Within HSE06+BSE, cubic calcium tin oxide is found to have an index of refraction n at a wavelength of 589 nm accounting for electron-hole attraction of 1.975. AgBa2Cd2CuS5 in Cm, #8 (ε_biax = +2.25% in the (001) plane) was studied in GGA-PBEsol (remark: without LO-TO splitting), where its top zone-centre optical mode equals 297 cm-1. Experimentally, unstrained ZnGeP2 (I-42d) has a highest zone-centre phonon of 399 cm⁻¹ (optical phonon spectroscopy). Within r²SCAN, chalcopyrite ZGP in I-42d, #122 (ε_biax = -1% in the (110) plane) (remark: without LO-TO splitting) is found to have a top zone-centre optical mode of 402 cm-1. Within r²SCAN, Hf3InZn2 in P4/mmm, #123 is found to have an average volume per atom of 18.9 Å³/atom. TiMoN in P4/nmm was studied in HSE06 (remark: without LO-TO splitting), where its top zone-centre optical mode equals 635 cm-1. Within GGA-PBEsol, PbS3SeZn2 in Cm, #8 is found to have an elastic Debye temperature θ_D of 227.6 K. AsB2In2P3 in P3m1, #156 was studied in HSE06, where its density of states within about 0.2 eV of the Fermi energy equals 0.220 states/eV per atom. Ag7Si in Fm-3m, #225 was studied in WC, where its ΔE_f equals 0.07 eV per atom. Within GGA-PBEsol, NbSi6V2 in C222, #21 is found to have a bulk modulus K of 186 GPa. As2KNaZn2 in P-3m1, #164 was studied in SOGGA, where its single-crystal elastic constant C13 equals 12.44 GPa, its single-crystal elastic constant C33 equals 36.05 GPa, its single-crystal elastic constant C44 equals 16.96 GPa, its Voigt-Reuss-Hill Poisson ratio ν_VRH equals 0.217, its polycrystalline longitudinal elastic wave velocity v_l equals 4.229 km/s and its S-wave velocity of the polycrystalline material equals 2.542 km/s. Within r²SCAN, tetragonal SiS2 in I-42d is found to have a lowest optical phonon frequency at Γ (imaginary shown as negative) of 124.1 cm-1, a ⟨ε_∞⟩ of 4.848, a n_∞ (orientational average) of 2.202 and a birefringence Δn (n_e − n_o) of 0.025. LaYO3 in P-3m1 was studied in HSE06, where its calculated direct band gap equals 5.525 eV. Within r²SCAN, VMn3Ga2C2 in P3m1 is found to have a lowest optical phonon frequency at Γ (imaginary shown as negative) of 91.55 cm-1. Within GGA-PBEsol, BaCd2O4Tl2 in C2/m, #12 is found to have a S-wave velocity of the polycrystalline material of 1.555 km/s and an elastic Debye temperature θ_D of 191.5 K. Within BEEF-vdW, TiV2SiC4 in P3m1 (on the lattice of TiMo2SiC4) is found to have a calculated bandgap energy of 0.00 eV. trinickel boride (Ni3B) in R-3c, #167 (in the Ni3C lattice) was studied in SevenNet-l3i5 (machine-learned potential), where its lowest optical phonon frequency at Γ (imaginary shown as negative) equals 114.2 cm-1. Rh2In3 in P-3m1 was studied in LDA (remark: without LO-TO splitting), where its top zone-centre optical mode equals 212 cm-1. ST12 germanium (ε_biax = +3% in the (001) plane) was studied in GFN1-xTB (tight binding), where its elastic strain energy equals 16.63 meV per atom and its mean in-plane stress σ_∥ (positive = tensile) equals 3.762 GPa. AlBCd4Ir4 in C2/m, #12 was studied in GGA-PBEsol, where its lowest optical phonon frequency at Γ (imaginary shown as negative) equals 70.37 cm-1. Within r²SCAN, ZnO2 in Pa-3 (-1.5% biaxial strain in the (001) plane) is found to have a total (electronic + ionic) dielectric constant of 9.7. When Li2O (Fm-3m) is measured, the band gap is 8.0 eV (single crystal). Within mTASK, lithia (Li2O) in P42/mnm, #136 (Pnnm starting model) is found to have a calculated bandgap energy of 6.50 eV. Within SevenNet-0 (machine-learned potential), B20 PtAl in P213 (+2.25% shear strain between [110] and [001]) is found to have a lowest optical phonon frequency at Γ (imaginary shown as negative) of 64.64 cm-1. WPt2 in Immm (at 8 GPa) was studied in r²SCAN, where its average volume per atom equals 14.8 Å³/atom. Within AM05, Ca4O3 in P-43m is found to have an average volume per atom of 20.9 Å³/atom.